Computed values

Calculations on AsFCl2 [Cm] with rVV10 yield an E_f of -1.3 eV per atom.
Calculations on tetragonal VCo3Al2 [P4/mmm] with DFT-PBEsol yield a bulk modulus B of 197 GPa.
With DFT-PBEsol, we obtain for cubic LiRh2Ga [Fm-3m] a DOS near EF (about ±0.2 eV) of 0.756 states/eV per atom and a Fermi-surface average of vF of 5.066 10⁵ m/s.
With WC, we obtain for monoclinic Hf2Ta3VC4 [C2] a DOS near EF (about ±0.4 eV) of 0.339 states/eV per atom.
With DFT-r2SCAN, we obtain for beta-tellurium(VI) oxide an a-axis length of 4.936 Å, a cell length c of 13.06 Å, a density of 6.348 g/cm3, a mean nearest-neighbour distance of 1.914 Å, a d_min(Te–first shell) of 1.914 Å and a longest Te–neighbour distance in the first coordination sphere of 1.914 Å. Experimentally, it has a = 4.901, c = 13.03 Å (powder X-ray diffraction) and a density of 5.07 g/cm³.
With GFN1-xTB (tight binding), we obtain for rhombohedral ordered Ga0.4Al0.6As [R3m] an elastic tensor component C44 of 25.55 GPa, an isotropic Poisson ratio (VRH) of 0.299, a Vickers hardness (empirical model) of 4.380 GPa, a longitudinal sound velocity vl (polycrystalline) of 4.809 km/s, a polycrystalline transverse sound velocity of 2.575 km/s and a Debye characteristic temperature from elastic data of 302.9 K.
With DD-r²SCANH, we obtain for triclinic Ge4RuP4 [P1] a computed bandgap of 1.7 eV.
With DD-RSH-CAM, we obtain for c-boron nitride a computed smallest valence-to-conduction band gap at the same k-point of 11.93 eV. In the lab, BN (hexagonal layered, P63/mmc) shows a smallest direct gap of 6.36 eV (film, 300 K, photocurrent excitation spectroscopy).
Calculations on tetragonal CuHg2ScSe4 [I-4] with r²SCAN+rVV10 (remark: doubtful: it includes the strain energy of another functional's geometry) yield an E_f of -0.7 eV per atom.
With GAM, we obtain for cubic PtPd6Cu [Fm-3m] a DOS near EF (about ±0.2 eV) of 1.718 states/eV per atom.
Calculations on rhombohedral AgErTe2 [R-3m] with MACE-MPA-0 (machine-learned potential) yield a bulk modulus B of 44 GPa.
With MS0, we obtain for tetragonal ordered Sn0.25Si0.75 [P-4m2] a volume per atom of 23 Å³/atom.
Calculations on tetragonal NiPdO2 [I4_122] with PET-OMAD-S (machine-learned potential) yield a volume per atom of 11 Å³/atom.
Calculations on trigonal ordered WReS3.5Se0.5 [P3m1] with rVV10 yield a DOS near EF (about ±0.4 eV) of 0.511 states/eV per atom, a Hill shear modulus of 28.88 GPa, a Young's modulus (Voigt–Reuss–Hill average) of 72.29 GPa, an elastic tensor component C11 of 136.8 GPa, an elastic tensor component C12 of 27.70 GPa and an elastic tensor component C13 of 22.05 GPa.
Calculations on trigonal Ca2Al2Se5 [P-3m1] with PET-MAD-S 1.6+D3(BJ) (machine-learned potential) yield a volume per atom of 26 Å³/atom.
Calculations on trigonal CaSn2S3 [P-3m1] with DFT-PBEsol (remark: without LO-TO splitting) yield a maximum zone-center phonon frequency (no LO-TO splitting) of 255 cm-1.
Calculations on Ta2PtCu3 [R-3m] (on the lattice of Ta2PtAl3) with DFT-r2SCAN (remark: without LO-TO splitting) yield a maximum zone-center phonon frequency (no LO-TO splitting) of 301 cm-1.
With SG4, we obtain for rhombohedral Mo2TaVC4 [R-3m] a volume per atom of 10 Å³/atom.
Calculations on monoclinic In2SSeTe [Cm] with DFT-PBEsol yield a Debye characteristic temperature from elastic data of 159.9 K.
Calculations on rhombohedral HfMoGe2 [R-3m] with WC yield a DOS near EF (about ±0.2 eV) of 0.617 states/eV per atom and a Fermi-surface average of vF of 2.955 10⁵ m/s.
With OFR2, we obtain for rhombohedral Au3AgZn4 [R-3m] a computed bandgap of 0.0 eV.
Calculations on orthorhombic Li2PbTe3 [Imm2] with DFT-r2SCAN yield an E_f of -0.6 eV per atom.
Calculations on cubic TaFe2Ga [Fm-3m] with DFT-PBEsol yield a DOS near EF (about ±0.2 eV) of 0.184 states/eV per atom and a Fermi-surface average of vF of 1.804 10⁵ m/s.
Calculations on trigonal Sr2CN2F2 [P-3m1] (+1% uniaxial deformation along [1-100]) with DFT-PBEsol yield a volume per atom of 17 Å³/atom.